At the rev-vdW-DF2 level, Ge2SbGaTe5 (P3m1, #156) shows a unit cell dimension a of 4.195 Å, a c-axis lattice parameter of 16.70 Å, a calculated density of 6.357 g/cc, a mean NN distance of 2.927 Å, a minimum first-shell distance around Te of 2.787 Å and a maximum distance from Te to its first-shell neighbors of 3.189 Å.

According to PBE, ErCoGa (Pnma) has a unit cell dimension a of 6.652 Å, a unit-cell edge length b of 4.084 Å and a c-axis lattice parameter of 7.624 Å. In experiments on it, a = 6.973, b = 4.35, c = 6.98 Å (diffraction, on the paper's own axes).

According to PBEsol, MoGeSi (I4mm) (+1.5% uniaxial strain along [001]) has a unit cell dimension a of 3.237 Å, a c-axis lattice parameter of 8.133 Å, a calculated density of 7.667 g/cc, a mean NN distance of 2.629 Å, a minimum first-shell distance around Mo of 2.620 Å and a maximum distance from Mo to its first-shell neighbors of 2.790 Å.

According to PBE, Ga2AsSb (Pmm2, #25) ((100)-plane biaxial strain: -1.2%) has a unit cell dimension a of 4.265 Å, a unit-cell edge length b of 12.60 Å, a c-axis lattice parameter of 5.880 Å, a calculated density of 5.298 g/cc, a mean NN distance of 2.534 Å and a minimum first-shell distance around As of 2.480 Å.

At the r2SCAN level, Ga2InSb2As (P3m1, #156) (pressure: 6 GPa) shows a unit cell dimension a of 4.208 Å, a c-axis lattice parameter of 10.30 Å, a calculated density of 6.025 g/cc and a mean NN distance of 2.515 Å.

At the PBE level, CuHgAs (P4/nmm, #129) (pressure: 1.5 GPa) shows a unit cell dimension a of 3.909 Å, a c-axis lattice parameter of 7.309 Å, a calculated density of 10.08 g/cc, a mean NN distance of 2.496 Å, a minimum first-shell distance around Hg of 2.764 Å and a maximum distance from Hg to its first-shell neighbors of 2.873 Å.

At the PBEsol level, Si2GeC (P-4m2, #115) shows a unit cell dimension a of 3.424 Å, a c-axis lattice parameter of 5.121 Å, a calculated density of 3.895 g/cc, a mean NN distance of 2.063 Å, a minimum first-shell distance around Ge of 2.325 Å and a maximum distance from Ge to its first-shell neighbors of 2.325 Å.

At the PBE+D3(BJ) level, Hg2PBr (R3m) (-1.5% biaxial strain in the (0001) plane) shows a unit cell dimension a of 4.264 Å, a c-axis lattice parameter of 22.19 Å, a calculated density of 7.299 g/cc, a mean NN distance of 2.565 Å, a minimum first-shell distance around P of 2.440 Å and a maximum distance from P to its first-shell neighbors of 2.472 Å.

At the PBE level, NbTi2N3 (P-3m1, #164) ((0001)-plane biaxial strain: +2.4%) shows a unit cell dimension a of 3.108 Å, a c-axis lattice parameter of 7.362 Å, a calculated density of 6.220 g/cc, a mean NN distance of 2.158 Å, a minimum first-shell distance around N of 2.142 Å and a maximum distance from N to its first-shell neighbors of 2.215 Å.

According to PBE, AlGa2InO6 (R3, #146) ((0001)-plane biaxial strain: +2%) has a unit cell dimension a of 5.246 Å, a c-axis lattice parameter of 13.47 Å, a calculated density of 5.856 g/cc, a mean NN distance of 1.974 Å, a minimum first-shell distance around Ga of 1.970 Å and a maximum distance from Ga to its first-shell neighbors of 2.157 Å.

At the PBE level, Co3Ti3Ge2Si (P-62m, #189) ((0001)-plane biaxial strain: -0.5%) shows a unit cell dimension a of 6.134 Å, a c-axis lattice parameter of 3.712 Å, a calculated density of 6.779 g/cc, a mean NN distance of 2.448 Å, a minimum first-shell distance around Ti of 2.606 Å and a maximum distance from Ti to its first-shell neighbors of 3.168 Å.

At the PBEsol level, Ni3PtGe4 (Pm, #6) shows a unit cell dimension a of 5.396 Å, a unit-cell edge length b of 3.519 Å, a c-axis lattice parameter of 5.870 Å, a calculated density of 9.858 g/cc, a mean NN distance of 2.365 Å and an angle β between the conventional lattice vectors a and c of 90.17 degrees.